Simulation summary

Crystal  Symmetry  System  Method  Remark  Result  experiment
trigonal copper gallium sulfide (CuGaS2)  No. 156  -  optB86b-vdW  doubtful: the average over energy may be far from the value at the Fermi level itself, and can even change the other way  electronic DOS in a window of about ±0.2 eV centered on the Fermi energy 0.132 states/eV per atom  -
hexagonal ordered Hf0.5Zr0.5  No. 187  ε_biax = -4.5% in the (0001) plane, all other strains zero  WC  -  electronic DOS in a window of about ±0.2 eV centered on the Fermi energy 1.015 states/eV per atom; Fermi velocity averaged over the Fermi surface 3.243 10⁵ m/s  -
orthorhombic chromium monoboride (CrB)  No. 63  -  rSCAN  -  electronic DOS in a window of about ±0.2 eV centered on the Fermi energy 0.615 states/eV per atom; Fermi velocity averaged over the Fermi surface 3.545 10⁵ m/s  -
tetragonal PdCu2AuSn2  No. 107  -  PET-OMat-S (machine-learned potential)  -  bulk modulus B0 93 GPa  -
SnSi3O8  C2/m  -  GW (G0W0 from PBEsol)  -  calculated band gap Eg 5.33 eV  -
Cd5Se2Te3  I-4m2  -  GGA-PBE  -  directionally averaged hole effective mass (harmonic mean) 0.118 m0  -
pyrite-type PtP2  Pa-3  -  MACE-MPA-0 (machine-learned potential)  -  V/N 15.9 Å³/atom  volume = 15.40 Å³/atom (diffraction)
δ′-dititanium nitride  -  P = 7.5 GPa  LAK  -  electronic DOS in a window of about ±0.2 eV centered on the Fermi energy 0.403 states/eV per atom  -
Ba2Ag2PSb  P-6m2  -  SevenNet-0 (machine-learned potential)  -  elastic stiffness coefficient c44 16.73 GPa  -
2H-silicon carbide  No. 186  initialized in the wurtzite phase  HSE06@PBE  -  calculated band gap Eg 3.20 eV  band gap = 3.2 eV (2H)
B2 AgGd  Pm-3m  -  GGA-PBE  doubtful  electronic DOS in a window of about ±0.2 eV centered on the Fermi energy 1.021 states/eV per atom; spin polarisation near the Fermi level 26.94 %  -
hexagonal beryllium (Be)  No. 194  (0001) biaxial strain, ε = +1.6%  PET-MAD-S 1.6 (machine-learned potential)  without LO-TO splitting  top zone-centre optical mode 657 1/cm  -
orthorhombic ZrVW  No. 74  (010) biaxial strain, ε = +1.2%  GGA-PBE  -  electronic DOS in a window of about ±0.2 eV centered on the Fermi energy 1.239 states/eV per atom; energy relative to the unstrained structure 3.776 meV per atom; average in-plane stress (tensile positive) 2.777 GPa  -
Ti6GaAs  P-6m2  -  GGA-PBEsol  -  ΔEf -0.44 eV per atom  -
monoclinic ordered Ga0.75Al0.25Sb  No. 9  -  GGA-PBEsol  -  density 5.223 g cm⁻³; mean nearest-neighbour (NN) spacing 2.649 Å; lattice parameter along the a axis 15.01 Å; b 8.664 Å; c-axis lattice parameter 7.502 Å; conventional unit cell angle β 109.5 degrees  -
rutile germanium dioxide  -  P = 12 GPa  PBEsol+D3(BJ)  -  calculated band gap Eg 2.14 eV  GeO2 (rutile, P42/mnm) at ambient pressure: band gap = 4.68 eV
cubic strontium titanate  No. 221  +1.2% [111] uniaxial strain  GW (G0W0 from PBEsol)  -  calculated smallest direct gap 3.664 eV  unstrained SrTiO3 (cubic perovskite, Pm-3m): smallest direct gap = 3.75 eV
monoclinic NbMo3As4  No. 6  (001) biaxial strain, ε = -1%  GGA-PBEsol  -  distance from As to its farthest first-shell neighbor 2.926 Å; lattice strain Δd/d0 of the (001) planes 0.992 %  -
rhombohedral ordered Ge0.7Si0.3  No. 160  -  GFN1-xTB (tight binding)  doubtful: the gap is so narrow that the bands may be inverted  directionally averaged hole effective mass (harmonic mean) 0.100 m0  -
YSc2In3N6  Cm  -  r2SCAN meta-GGA  doubtful: it includes the strain energy of another functional's geometry  ΔEf -0.98 eV per atom  -
hexagonal tantalum diboride  -  P = 6 GPa  GGA-PBE  -  volume strain εV -1.901 %  -
hexagonal Cs2Co3N2S  No. 191  -  PET-OMat-S (machine-learned potential)  -  elastic stiffness coefficient c11 76.10 GPa; elastic stiffness coefficient c12 77.21 GPa; elastic stiffness coefficient c13 3.90 GPa; elastic stiffness coefficient c33 21.09 GPa; elastic stiffness coefficient c44 -1.03 GPa  -
anatase-type zirconia  No. 141  -  GGA-PBE  -  electron effective mass 0.64 m0  -
tetragonal LaTeCl  No. 129  -1.2% [110] uniaxial strain  SCAN  -  electron effective mass 0.43 m0  -